First-principles data

NbWSe2Te2 in P3m1, trigonal, -0.5% (0001) biaxial strain
functional: r2SCAN
remark: doubtful: the average over energy may be far from the value at the Fermi level itself, and can even change the other way
density of states within about 0.4 eV of the Fermi energy: 0.451 states/eV per atom

YPt2Ge2 in P4/nmm, tetragonal, at 12 gigapascals
functional: r2SCAN
density of states within about 0.2 eV of the Fermi energy: 0.477 states/eV per atom

MnAu8Cu2 in C2/m, monoclinic, ε_biax = +1.5% in the (100) plane, all other strains zero
functional: HSE06
computed energy band gap: 0.0 eV

AgCuZnSiSe4 in I-4, tetragonal
functional: PBEsol+D3(BJ)
remark: doubtful: the gap is so narrow that the bands may be inverted
conduction-band effective mass: 0.06 m_0

MoW6 in C2/m, monoclinic
functional: MACE-MPA-0 (machine-learned potential)
remark: without LO-TO splitting
highest optical phonon frequency at Γ: 226 cm-1

ZrNiGe in Pnma, orthorhombic, [100] axis strained uniaxially by +1%
functional: PET-OMAD-S (machine-learned potential)
volume: 15 Å3/atom

Pd7Sn3 in C2/m
functional: HSE03
density of states within about 0.2 eV of the Fermi energy: 0.346 states/eV per atom

Ca2YSbO6 in Fm-3m, cubic
functional: PBEsol
optical transition energy (median): 8.091 eV

Cs2RhBr5 in P4/mmm, tetragonal
functional: HSE06
remark: doubtful: it includes the strain energy of another functional's geometry
heat of formation: -1.3 eV/atom

Sr2RuFeO6 in C2/m, monoclinic, [100] axis strained uniaxially by -0.5%
functional: HSE06
computed energy band gap: 1.5 eV

Ta6PdSn in P3
functional: r2SCAN
heat of formation: -0.1 eV/atom

Sb4Ta2O11 in P-1, triclinic, ε_biax = +3% in the (001) plane, all other strains zero
functional: PBEsol
conduction-band effective mass: 0.85 m_0

C6H16ClN in P31c, at 1 GPa
functional: rVV10
volume: 8 Å3/atom
measured: C6H16ClN (P31c) at ambient pressure: volume 8.60 Å³/atom (120 K, diffraction)

monoclinic indium germanate, -1.2% (100) biaxial strain
functional: LDA
E_strain: 2.036 meV atom⁻¹
average in-plane stress (tensile positive): -1.896 GPa

BaLuAgS3 in Cmcm, -1% biaxial strain in the (001) plane
functional: MACE-MPA-0+D3(BJ) (machine-learned potential)
E_strain: 1.890 meV atom⁻¹
average in-plane stress (tensile positive): -1.364 GPa

Fe2Ag3Ge in P63/mmc, hexagonal
functional: SevenNet-l3i5 (machine-learned potential)
remark: without LO-TO splitting
highest optical phonon frequency at Γ: 283 cm-1

CaPdO3 in P63/mmc, hexagonal, at 8 gigapascals
functional: DD-r2SCANH
computed direct gap E_g,dir: 3.571 eV

VNi2Te6 in C2/m, monoclinic
functional: rVV10
heat of formation: -0.2 eV/atom

Co5Ga4Al in P4/mmm, tetragonal, [110] axis strained uniaxially by -1.5%
functional: HSE06
remark: doubtful: the average over energy may be far from the value at the Fermi level itself, and can even change the other way
density of states within about 0.2 eV of the Fermi energy: 0.264 states/eV per atom

SnPtTe4 in C2/m, monoclinic
functional: r2SCAN+rVV10
density: 7.851 g/cm3
nearest-neighbor distance averaged over all atoms: 2.746 angstrom
a: 12.37 angstrom
b lattice parameter: 4.082 angstrom
c-axis length: 7.028 angstrom
conventional-cell β: 100.7 °

sodium hexafluoroaluminate in I4/mmm, tetragonal
functional: HSE06
remark: doubtful
hole effective mass (harmonic mean over directions): 5.624 m_0

Sr3Sc2O6 in I4/mmm, tetragonal, sheared by +2.25% between the [100] and [001] axes
functional: EV93
hole effective mass (harmonic mean over directions): 1.364 m_0

MgSc5Mn3Ni3 in Imm2, orthorhombic
functional: HSE12s
magnetization M: 1.2 μ_B/atom

SrCdS2O8 in R-3, rhombohedral, in the unit cell of SrMgS2O8
functional: r2SCAN
bulk modulus: 96 GPa